Simulation summary

crystal  space group  case  functional  remark  result  observed
monoclinic CdZnGa4O8  C2/m  -  r²SCAN+D3(BJ)  doubtful  hole mass (harmonic mean over directions) 1.667 m_e  -
tetragonal BaPd2PSb  P4mm  -  PET-MAD-S 1.6 (machine-learned potential)  -  formation energy -0.82 eV/atom  -
hexagonal Ag2In  P6_3/mmc  -  PBEsol  -  volume 18.4 Å³/atom  -
ZrAl3-type Pd3Tl  -  -  PBEsol  doubtful  density of states within about 0.2 eV of the Fermi level 0.358 states/eV per atom  -
orthorhombic CsKCa2As2  Pmmm  on the lattice of CsKCa2P2  PBEsol  -  density of states within about 0.2 eV of the Fermi level 0.302 states/eV per atom  -
tetragonal MnFe2PdNi8  P4mm  -  LAK  -  magnetic moment 1.37 μB/atom  -
TiSnF8  -  two-dimensional crystal, -2% biaxial strain in its plane  HSEsol  -  computed smallest direct gap 6.052 eV  -
trigonal TiSn2SiO8  P3m1  at 2 GPa  PBE+U  -  hole mass (harmonic mean over directions) 3.040 m_e  -
InSbSeTe2  -  two-dimensional crystal, +6% biaxial strain in its plane  WC  -  electron effective mass 0.15 m_e  -
hexagonal Li2SrHfGe2  P-62m  -3.6% uniaxial strain along [11-20], other dimensions held  PBE  -  energy relative to the unstrained cell 8.684 meV/atom; uniaxial stress, positive in tension -3.748 GPa  -
tetragonal LaAlO3  I4/mcm  +2% uniaxial strain along [001]  PET-MAD-S 1.6 (machine-learned potential)  -  volume 10.9 Å³/atom  unstrained LaAlO3 (Pm-3m): volume = 11.08 Å³/atom (diffraction)
hexagonal WMoTe4  P-6m2  -  LDA  -  electron effective mass 0.45 m_e  -
hexagonal Pd4SiGe  P-6m2  at 9 GPa  r2SCAN  -  density of states within about 0.2 eV of the Fermi level 0.410 states/eV per atom  -
orthorhombic Cu2In3Sn  Amm2  -  PET-OMat-S (machine-learned potential)  -  formation energy 0.07 eV/atom  -
alpha-GeSe  -  +0.75% uniaxial strain along [001]  GW (G₀W₀@PBE)  -  computed band gap 1.17 eV  unstrained GeSe (Pnma): band gap = 1.0 eV (single crystal, optical absorption)
triclinic Ge2BiSbTe5  P1  P1 order with 67% unlike pairs  PBE  -  density 6.261 g/cm³; mean distance to the nearest neighbour 2.864 Å; lattice constant a 7.532 Å; lattice constant b 7.702 Å; lattice constant c 11.44 Å  -